crystal	space group	functional	remark	energy of formation [eV/atom]	measured
HgIn2PbCl4	#12	PET-OMAD-S (machine-learned potential)	-	-0.8	-
Al2Sn2Se3S	#42	HSE06	-	-0.7	-
MgLaY	#107	optB86b-vdW	doubtful: it includes the strain energy of another functional's geometry	0.0	-
HfAsP	P4/nmm	OFR2	doubtful: it includes the strain energy of another functional's geometry	-0.9	-
HfSeH2	I4mm	PBEsol	-	-0.8	-
zinc indium selenide	#111	r²SCAN	-	-0.8	-
marcasite-type ruthenium diantimonide	-	MACE-MPA-0 (machine-learned potential)	-	-0.3	formation enthalpy = -50.4 kJ/mol (give or take 0.016, by direct synthesis calorimetry)
Zr2TiCu	P4/mmm	SOGGA	-	-0.1	-
Ca2Ir	Fm-3m	PBEsol	-	-0.1	-
Ni2In2SnSb	P-4m2	r²SCAN	-	-0.2	-
Ti3Te4	#166	optB86b-vdW	doubtful: it includes the strain energy of another functional's geometry	-0.5	-
Ti3Zn2Si	#123	AM05	doubtful: it includes the strain energy of another functional's geometry	-0.4	-